{"compound": "wurtzite GaP", "space_group": "P63mc", "expt.": "GaP (P63mc): band gap = 2.19 eV (nanostructure, film, 10 K, photoluminescence excitation)", "method": "evGW0@PBEsol", "theoretical smallest direct gap [eV]": 2.267}
{"compound": "Sr2SeS2", "space_group": "C2/m, No. 12", "method": "M06-2X", "theoretical smallest direct gap [eV]": 4.473}
{"compound": "chalcopyrite AgAlSe2", "space_group": "I-42d, No. 122", "expt.": "band gap = 2.55 eV (chalcopyrite)", "method": "HISS", "theoretical smallest direct gap [eV]": 2.787}
{"compound": "TiGeO4", "space_group": "I-4m2, No. 119", "system": "under biaxial strain of -1% in the (001) plane", "method": "M06", "theoretical smallest direct gap [eV]": 4.815}
{"compound": "PdSe2Br6", "space_group": "P-1, No. 2", "method": "M06-2X", "theoretical smallest direct gap [eV]": 5.006}
{"compound": "ordered Ba0.5Sr0.5AgP", "space_group": "P-3m1, No. 164", "method": "HSE06 hybrid DFT", "theoretical smallest direct gap [eV]": 1.022, "hole mass (harmonic mean over directions) [m_e]": 0.137}
{"compound": "Rb2TeS2", "space_group": "Cmc2_1, No. 36", "method": "r2SCAN meta-GGA", "theoretical smallest direct gap [eV]": 1.429}
{"compound": "Ba2BeN2", "space_group": "I4/mmm, No. 139", "system": "+1.5% [100] uniaxial strain, lateral dimensions fixed", "method": "DD-RSH-CAM+SOC", "theoretical smallest direct gap [eV]": 2.119}
{"compound": "B7NP6", "space_group": "I-4m2, No. 119", "method": "evGW@r2SCAN", "theoretical smallest direct gap [eV]": 1.458}
{"compound": "CdPbSSe", "space_group": "P-6m2", "system": "on the lattice of MgPbSSe", "method": "HSE06 hybrid DFT", "theoretical smallest direct gap [eV]": 1.264}
{"compound": "BeHF", "space_group": "I212121", "system": "-2% biaxial strain in the (100) plane", "method": "HSE06 hybrid DFT", "theoretical smallest direct gap [eV]": 8.052}
{"compound": "Mo3S2SeTe3", "space_group": "Cm, No. 8", "method": "B3PW91", "theoretical smallest direct gap [eV]": 2.178}
{"compound": "Ce2N2S", "space_group": "P-3m1", "system": "on the lattice of Ce2N2Se", "method": "r2SCAN meta-GGA", "theoretical smallest direct gap [eV]": 1.175}
{"compound": "Zn7S5Te2", "space_group": "R3m", "method": "HSE06 hybrid DFT", "theoretical smallest direct gap [eV]": 1.146, "hole mass (harmonic mean over directions) [m_e]": 0.315}
{"compound": "LiNO2", "space_group": "Amm2, No. 38", "method": "vdW-DF3-opt2", "theoretical smallest direct gap [eV]": 0.877}
{"compound": "LaYCu2S4", "space_group": "P-3m1, No. 164", "system": "under biaxial strain of +0.75% in the (11-20) plane", "method": "r2SCAN meta-GGA", "theoretical smallest direct gap [eV]": 2.362}
{"compound": "ordered Al0.5In0.5SiS3", "space_group": "Cm, No. 8", "system": "+2.4% [100] uniaxial strain, lateral dimensions fixed", "method": "HSE06+D3(BJ)", "theoretical smallest direct gap [eV]": 2.502, "energy relative to the unstrained cell [meV/atom]": 2.328, "uniaxial stress, positive in tension [GPa]": 1.445}
{"compound": "ordered Ga0.875Al0.125N", "space_group": "P3m1, No. 156", "method": "HSE06 hybrid DFT", "theoretical smallest direct gap [eV]": 3.403}
{"compound": "Hf2NbV5S12", "space_group": "P1", "system": "+1.2% biaxial strain in the (001) plane", "method": "HSE06 hybrid DFT", "theoretical smallest direct gap [eV]": 1.417, "energy relative to the unstrained cell [meV/atom]": 2.089, "mean in-plane stress, positive in tension [GPa]": 1.349}
{"compound": "PbTe", "space_group": "P63/mmc", "system": "-1.6% uniaxial strain along [11-20]", "expt.": "unstrained PbTe (rocksalt, Fm-3m): smallest direct gap = 0.32 eV (300 K, direct)", "method": "GAM", "theoretical smallest direct gap [eV]": 0.424}
{"compound": "ordered CsLiCdSe1.5S0.5", "space_group": "C2, No. 5", "method": "HSE06 hybrid DFT", "theoretical smallest direct gap [eV]": 2.754}
{"compound": "ordered In0.4Al0.6As0.6P0.4", "space_group": "Imm2, No. 44", "method": "DD-r2SCANH+SOC", "theoretical smallest direct gap [eV]": 2.050}
{"compound": "ordered In0.2Al0.8As0.8Sb0.2", "space_group": "Imm2, No. 44", "method": "HSE06 hybrid DFT", "theoretical smallest direct gap [eV]": 1.642}
{"compound": "SiC", "space_group": "P42/mnm", "expt.": "SiC (3C, F-43m): smallest direct gap = 6.0 eV (298 K)", "method": "DFT (PBEsol)", "theoretical smallest direct gap [eV]": 2.734}